Computed values

r²SCAN+rVV10 gives the manganese oxide MnO (space group #36) (-3% biaxial strain in the (001) plane) a volume per atom of 12.3 Å³/atom. Experiment gives unstrained MnO (Fm-3m) a volume of 10.99 Å³/atom (diffraction).